- orthorhombic HgO: optB88-vdW average volume per atom 16.9 Å^3/atom [experiment: volume 16.07 Å³/atom (diffraction)]
- CuAsS2 in Pnma, cell parameters taken from CuSbS2: DFT (r2SCAN) ⟨dNN⟩ 2.242 Å, average As-site bond length (3 nearest neighbors) 2.372 Å
- Sc2ZnGeN4 in I-4, +1.6% (110) biaxial strain: DFT (r2SCAN) ΔE vs. the undeformed cell 4.981 meV per atom, average of the two in-plane principal stresses (tension taken as positive) 3.924 GPa
- InGa5P3As3 in P3m1: TPSSh calculated lowest direct bandgap 0.962 eV
- KHBr2 in C2/c: DFT (r2SCAN) (remark: without LO-TO splitting) highest optical phonon frequency at Γ 979 cm-1
- delta-Al3Ni2, +1.5% [0001]/[11-20] shear strain: DFT-PBEsol electronic DOS in a window of about ±0.2 eV centered on the Fermi energy 0.260 states/eV per atom, ΔE vs. the undeformed cell 0.862 meV per atom, shearing stress (τ) 1.395 GPa
- Cr3N in P-6m2, cell parameters taken from Co3N: DFT-PBEsol electronic DOS in a window of about ±0.2 eV centered on the Fermi energy 1.250 states/eV per atom, average band velocity magnitude at EF 2.224 10⁵ m/s
- Hf2PtPd in P4/mmm: PET-MAD-S 1.6 (machine-learned potential) (remark: doubtful: it relaxed to a cell whose proportions differ from the given one's by over 8%) wavenumber of the lowest-lying optical phonon at the Brillouin zone centre (negative if imaginary) -51.02 cm-1
- Zr2Co in I4/mcm: v2-sregTM electronic DOS in a window of about ±0.2 eV centered on the Fermi energy 1.118 states/eV per atom
- TiO2 in Pna21, on the lattice of GeO2: DFT (r2SCAN) wavenumber of the lowest-lying optical phonon at the Brillouin zone centre (negative if imaginary) 58.46 cm-1
- Li4SrN2 in I41/amd: vdW-DF2 calculated energy gap 1.02 eV
- KLiTlSb in R3m: DFT-PBEsol elastic tensor component C33 19.95 GPa, elastic tensor component C44 7.27 GPa, isotropic Poisson ratio (VRH) 0.284, polycrystalline P-wave velocity 2.463 km/s, transverse sound velocity vt of the polycrystalline aggregate 1.354 km/s, Debye characteristic temperature from elastic data 142.4 K
- RuRh2In3 in P4/mmm: DFT (LDA) electronic DOS in a window of about ±0.4 eV centered on the Fermi energy 0.465 states/eV per atom
- YCuMnGe2 in I-4m2, under uniaxial strain of +1.5% in the [110] direction: hybrid DFT (HSE06) magnetic moment per atom 0.80 μB/atom
- La3YB4S12 in Pm: hybrid DFT (HSE06) calculated energy gap 2.57 eV
- Mg2CuAlSe4 in I-42m, (100) in-plane biaxial strain of +3%, no out-of-plane cell relaxation: DFT (r2SCAN) wavenumber of the lowest-lying optical phonon at the Brillouin zone centre (negative if imaginary) 70.22 cm-1
- HfRuIrGa in F-43m: DFT-PBEsol calculated energy gap 0.00 eV
- HfMoPt4 in Pmmm: vdW-DF-cx electronic DOS in a window of about ±0.2 eV centered on the Fermi energy 0.570 states/eV per atom
- Ba2CdTe2F2 in P-4m2: PBEsol+D3 E_form -2.40 eV/atom
- CuFeSe2 in P-4m2: r2SCAN+rVV10 (remark: not the ground state) electronic DOS in a window of about ±0.2 eV centered on the Fermi energy 0.548 states/eV per atom, average band velocity magnitude at EF 2.914 10⁵ m/s, spin polarization near the Fermi level -0.60 %, maximum spin magnetic moment on a single atom 3.458 μ_B
- ZnIn2GeO6 in R3: r2SCAN+D3(BJ) E_form -1.81 eV/atom
- K2MgH3F in Immm, -1% (001) biaxial strain: DFT (LDA) average volume per atom 14.2 Å^3/atom
- MgPt2In in P4/mmm: SOGGA ρλ perpendicular to the c-axis 17.41 10⁻¹⁶ Ω m², product of resistivity and electron mean free path along the c direction 7.302 10⁻¹⁶ Ω m²
- CaAu2P in Cm: rev-vdW-DF2 average volume per atom 21.7 Å^3/atom
- Ta5Au in C2/m: hybrid DFT (HSE06) average volume per atom 17.9 Å^3/atom
- AgRb2GaF6 in P-3m1: DFT-PBEsol wavenumber of the lowest-lying optical phonon at the Brillouin zone centre (negative if imaginary) 44.77 cm-1, mean high-frequency relative permittivity 2.156, n∞ (orientational average) 1.468, birefringence (ne − no) 0.051
- FeRhNi4 in Amm2: optB86b-vdW+SOC magnetic moment per atom 1.02 μB/atom
- LuPd2Si2 in I4/mmm: MS2 calculated energy gap 0.00 eV [experiment: band gap 0 eV (a metal, no gap)]
- Rb2Li4PSb in Pmm2: optPBE-vdW transverse sound velocity vt of the polycrystalline aggregate 2.066 km/s, Debye characteristic temperature from elastic data 228.6 K
- Ca2CdIBr5 in Cm, under uniaxial strain of +2.4% in the [010] direction: r2SCANh+SOC calculated lowest direct bandgap 3.831 eV
- MgZn2S2Te in Imm2: DD-r2SCANH calculated lowest direct bandgap 2.731 eV
- V2TaIr in P42/mmc: DFT (LDA) calculated energy gap 0.00 eV